First-principles data

Task: estimate the PET-OMat-S (machine-learned potential) result for α-quartz SiO2 (P3121) (+1% biaxial strain in the (0001) plane).
Answer: volume 14 Å³/atom
Experiment gives unstrained SiO2 (P3121) a volume of 12.58 Å³/atom (diffraction).

Task: estimate the LAK result for KTaS3 (Pm-3m, no. 221).
Answer: volume 23 Å³/atom

Task: estimate the PET-OMAD-S (machine-learned potential) result for cubic perovskite CsHgF3 (Pm-3m) (at 10 GPa).
Answer: volume 17 Å³/atom
In experiments on CsHgF3 (Pm-3m) at ambient pressure, the volume is 19.09 Å³/atom (diffraction).

Task: estimate the PET-OMat-S (machine-learned potential) result for T2-MgAl2C2 (biaxially strained by -0.8% in the (11-20) plane).
Answer: volume 11 Å³/atom
Experimentally, unstrained MgAl2C2 (P-3m1) has a volume of 11.49 Å³/atom (298 K, diffraction).

Task: estimate the DFT-PBE result for C15 LaPt2 (Fd-3m).
Answer: volume 20 Å³/atom
As measured, it has a volume of 19.43 Å³/atom (diffraction).

Q: What does DFT (LDA) give for B1 ZrC (under an applied pressure of 3 GPa)?
A: The volume is 12 Å³/atom.
In the lab, ZrC (Fm-3m) at ambient pressure shows a volume of 12.98 Å³/atom (298 K, diffraction).

Q: What does MACE-MPA-0 (machine-learned potential) give for MgSnO2 (R3m, no. 160)?
A: The volume is 16 Å³/atom.

Q: What does DFT-PBEsol give for wurtzite InN (P6_3mc, no. 186) (under an applied pressure of 3 GPa)?
A: The volume is 15 Å³/atom.
Experimentally, InN (P63mc) at ambient pressure has a volume of 15.39 Å³/atom (diffraction).

Task: estimate the DFT (LDA) result for fluorite-type LuH2 (Fm-3m) (at 4 GPa).
Answer: volume 10 Å³/atom
Experimentally, LuH2 (Fm-3m) at ambient pressure has a volume of 10.62 Å³/atom (diffraction).

Q: What does MACE-MPA-0 (machine-learned potential) give for anatase-type SnO2 (I4_1/amd, no. 141)?
A: The volume is 14 Å³/atom.
Experimentally, SnO2 (P42/mnm) has a volume of 11.92 Å³/atom (diffraction).

Q: What does DFT-PBEsol give for MgZnO2 (R-3m)?
A: The volume is 10 Å³/atom.

Q: What does DFT-PBEsol give for rock salt TaC (Fm-3m, no. 225)?
A: The volume is 11 Å³/atom.
In experiments on it, the volume is 11.04 Å³/atom (diffraction).

Q: What does DFT-r2SCAN give for MAX-phase Ti2AlN (biaxially strained by +1.2% in the (0001) plane)?
A: The volume is 13 Å³/atom.

Q: What does PET-OMat-S (machine-learned potential) give for rutile MgF2 (P4_2/mnm, no. 136) (under an applied pressure of 6 GPa)?
A: The volume is 11 Å³/atom.
As measured, MgF2 (P42/mnm) at ambient pressure has a volume of 10.73 Å³/atom (diffraction).

Q: What does DFT (LDA) give for B3 AlP (under an applied pressure of 1.5 GPa)?
A: The volume is 20 Å³/atom.

Task: estimate the PET-OMat-S (machine-learned potential) result for Ag2CuRu (P3m1, no. 156).
Answer: volume 15 Å³/atom

Task: estimate the PET-OMAD-S (machine-learned potential) result for La3ZnAg2 (P-3m1, no. 164).
Answer: volume 26 Å³/atom

Task: estimate the PET-OMAD-S (machine-learned potential) result for LaRu2Si2 (I4/mmm, no. 139).
Answer: volume 17 Å³/atom

Q: What does MACE-MPA-0 (machine-learned potential) give for Ta2RuN3 (P-62m)?
A: The volume is 11 Å³/atom.

Task: estimate the r²SCAN+SOC result for zinc blende MgTe.
Answer: volume 34 Å³/atom
Measurements on MgTe (P63mc) find a volume of 33.00 Å³/atom (diffraction).

Task: estimate the DFT-PBE result for Nb3MoN4 (P-6m2, no. 187).
Answer: volume 11 Å³/atom

Q: What does DFT-PBEsol give for InAlN2 (R-3m, no. 166)?
A: The volume is 10 Å³/atom.

Q: What does DFT-PBEsol give for zinc blende BeS (under an applied pressure of 6 GPa)?
A: The volume is 13 Å³/atom.

Task: estimate the PET-OMat-S (machine-learned potential) result for ZrTiN (Pmn2_1, no. 31).
Answer: volume 14 Å³/atom

Task: estimate the PET-OMat-S (machine-learned potential) result for ZrTa2C3 (P-3m1).
Answer: volume 12 Å³/atom

Task: estimate the DFT (LDA) result for beta-Li3Sb (biaxially strained by -0.8% in the (001) plane).
Answer: volume 16 Å³/atom
Experimentally, unstrained Li3Sb (Fm-3m) has a volume of 17.64 Å³/atom (diffraction).

Task: estimate the SevenNet-0 (machine-learned potential) result for NbMoSiC (P-6m2, no. 187).
Answer: volume 14 Å³/atom

Task: estimate the DFT-r2SCAN result for delta-TiN.
Answer: volume 10 Å³/atom
As measured, it has a volume of 9.51 Å³/atom (diffraction).

Q: What does PET-OMAD-S (machine-learned potential) give for L12 Pt3Sn (under an applied pressure of 9 GPa)?
A: The volume is 15 Å³/atom.
When Pt3Sn (Pm-3m) at ambient pressure is measured, the volume is 16.00 Å³/atom (diffraction).

Q: What does DFT-PBEsol give for Na2HgO2 (I4/mmm, no. 139)?
A: The volume is 15 Å³/atom.
Measurements on it find a volume of 15.58 Å³/atom (diffraction).

Q: What does DFT-PBEsol give for cubic CaF2 (biaxially strained by +2% in the (111) plane)?
A: The volume is 14 Å³/atom.
As measured, unstrained CaF2 (Fm-3m) has a volume of 13.50 Å³/atom (100 K, diffraction).

Task: estimate the WC result for K2AuP (Cmcm, no. 63).
Answer: volume 27 Å³/atom
Measurements on it find a volume of 27.90 Å³/atom (diffraction).